We ran HSE06@PBE on alpha-magnesium chloride (R-3m, #166) and found that its calculated VBM–CBM gap is 6.93 eV. Experiment gives MgCl2 (R-3m) a band gap of 9.2 eV.
When a (11-20) slab of CuPt-ordered Ga2PAs (R3m, #160) (5.9 Å film) is calculated with HSE06@PBE, the valence band maximum below the vacuum level is 5.59 eV.
We ran PET-OMat-S (machine-learned potential) on a (11-20) slab of 2H-LiNbS2 (5.1 Å film) and found that its surface energy per unit area is 1.24 J m⁻².
We ran r2SCAN on LaScTa2O8 (I-4, #82) and found that its average volume per atom is 12.5 A^3/atom.
When Y4Al2SnPbSi4 (P-1, #2) is calculated with MACE-MPA-0 (machine-learned potential), the formation enthalpy is -0.50 eV per atom.
We ran PBE on O_i^× in RuO2 (ruthenium dioxide) (P4_2/mnm, #136) (24-atom cell) and found that its largest atomic shift in the host crystal is 0.685 Å.
When AuGa2 (Fm-3m) is calculated with SevenNet-l3i5 (machine-learned potential), the bulk modulus B is 69 GPa.
When a (11-20) slab of PdNi (R-3m, #166) (4.0 Å film) is calculated with PBEsol, the work function is 4.76 eV.
When MgZnO2 (P4/mmm, #123) is calculated with rigid-ion Morse (force field), the bulk modulus B is 178 GPa.
We ran PBE on an ultrathin sheet of SnPtSSe3 (C2/m, #12) (2 layers) and found that its valence band maximum below the vacuum level is 5.49 eV.
We ran PBEsol on TaNb2C3 (P-3m1, #164) and found that its density of states within about 0.2 eV of the Fermi energy is 0.318 states/eV per atom.
When the (11-20) surface of Cd2Hg2ZnTe5 (R3m) (9.3 Å film) is calculated with PET-OMAD-S (machine-learned potential), the surface energy per unit area is 0.20 J m⁻².
When the (001) surface of W2MoSi6 (C222) (19.8 Å film) is calculated with RPBE, the calculated VBM–CBM gap is 0.00 eV.
We ran WC on L12-ordered Au3Cu (remark: doubtful) and found that its density of states within about 0.2 eV of the Fermi energy is 0.331 states/eV per atom.
When ScZrTiTaO8 (I-4) is calculated with PBE, the orientationally averaged effective hole mass (harmonic average) is 1.768 m0.
We ran RPBE on Ga_Cd (7-fold site) in BaCaCd4Sb4 (P2/m, #10) (25% Ga) and found that its density of states within about 0.4 eV of the Fermi energy is 0.181 states/eV per atom.
We ran PBEsol on Ag_Cd in defect chalcopyrite cadmium gallium selenide (1 in 5) and found that its a is 5.733 Å, its unit-cell edge length c is 10.73 Å, its mean distance between the dopant and its 4 nearest neighbours is 2.578 Å and its atomic volume change ΔΩ/Ω0 is -0.564 %.
We ran rSCAN on an ultrathin sheet of GeSb2S2Te2 (R3m, #160) (2 layers) (remark: doubtful) and found that its CBM depth below vacuum is 4.01 eV.
We ran PBEsol on Co2TaNb5S12 (P321, #150) and found that its ρ is 5.971 g/cm3, its ⟨dNN⟩ is 2.331 Å, its a is 5.680 Å, its unit-cell edge length c is 11.43 Å, its average distance from Ta to its 6 nearest neighbors is 2.456 Å and its average distance from Nb to its 6 nearest neighbors is 2.461 Å.
When O_i^× in orthorhombic ruthenium diboride (24-atom cell) is calculated with WC, the density of states within about 0.4 eV of the Fermi energy is 0.259 states/eV per atom.
When H_i^× in rutile-type iridium oxide (under +0.75% of biaxial strain in the (001) plane, 24-atom cell) is calculated with PBEsol, the density of states within about 0.4 eV of the Fermi energy is 0.445 states/eV per atom.
We ran LDA on a neutral N vacancy (site 2 of 8) in GaAl7N8 (Cm) (32-atom cell) and found that its calculated max. energy gap near EF is 1.995 eV and its calculated energy of the lowest unoccupied state relative to the highest occupied state is 0.000 eV.
We ran r2SCAN+rVV10 on a (100) slab of ZrGa3 (I4/mmm, #139) (9.7 Å film) and found that its density of states within about 0.2 eV of the Fermi energy is 0.545 states/eV per atom.
We ran r2SCAN on Pt3Hg (Pm-3m) and found that its average volume per atom is 16.5 A^3/atom.
We ran rigid-ion Morse (force field) on high quartz (silica) and found that its average volume per atom is 13.8 A^3/atom. Measurements on it find a volume of 13.23 Å³/atom (diffraction).
We ran PBE+D3(BJ) on Ti substituting for Zr in ZrMoS4 (P-6m2) (1 in 4) and found that its substitution energy is 0.22 eV.
When Ge substituting for Bi in K2AgBi (Cmcm) (25% Ge) is calculated with PBE, the total spin moment per cell is 1 μB and the largest on-site spin moment is 0.225 μB.
We ran PET-OMat-S (machine-learned potential) on a (11-20) slab of GaAlN2 (P3m1, #156) (6.3 Å film) and found that its surface energy per unit area is 1.93 J m⁻².
When V_Ga^× in zinc blende gallium phosphide (32-atom cell) is calculated with RPBE (remark: doubtful: the moment doesn't fit the electron count, so bands are partly filled on this k-mesh), the calculated max. energy gap near EF is 1.392 eV and the calculated energy of the lowest unoccupied state relative to the highest occupied state is 0.000 eV. Measurements on undoped GaP (F-43m) find a band gap of 2.26 eV (approximate).
We ran PBE on a slab cut parallel to the (0001) plane of Pb (lead) (about 12 Å thick, with Na for the outermost Pb) (remark: doubtful) and found that its density of states within about 0.2 eV of the Fermi energy is 0.570 states/eV per atom.
We ran PBE on the (001) surface of B20 MnSi (P213) (4.5 Å film) and found that its work function is 4.41 eV.
We ran PBEsol on a (001) film of CaSi (about 10 Å thick, with Ba for the outermost Ca) and found that its work function is 2.18 eV.